Calculated properties

compound & symmetry & system & theory & mean atomic volume [Å^3/atom] & expt. \\
\hline
cubic GeSe & - & - & PBE & 22.7 & GeSe (Pnma): volume = 22.57 Å³/atom (diffraction) \\
manganese cobalt telluride (MnCoTe2) & Pmma & -1% biaxial strain in the (001) plane & SevenNet-l3i5 (machine-learned potential) & 17.3 & - \\
TaTiAl6 intermetallic & P-6m2 & - & PBEsol & 15.7 & - \\
ordered Sn0.2Ge0.8S0.2Te0.8 & R3m & - & LDA & 25.8 & - \\
ZnIrP2 & R3m & - & PBEsol & 18.6 & - \\
TiWCo4 intermetallic & F-43m & - & PBE & 12.1 & - \\
ordered W0.5Mo0.5 & C2/m & - & EAM (force field) & 15.8 & - \\
LiPSe2 & Cc & - & WC & 20.5 & - \\